crystal	symmetry	functional	result	observed
w-BN	-	GW (G₀W₀@PBEsol)	computed direct band gap 10.26 eV	BN (hexagonal (h-BN), P63/mmc): smallest direct gap 6.45 eV (film, doped, 300 K, photocurrent excitation spectroscopy)
AuAgCl6	P312	PBEsol	lowest Γ-point phonon frequency excluding acoustic modes (imaginary reported as negative) 38.70 cm⁻¹	-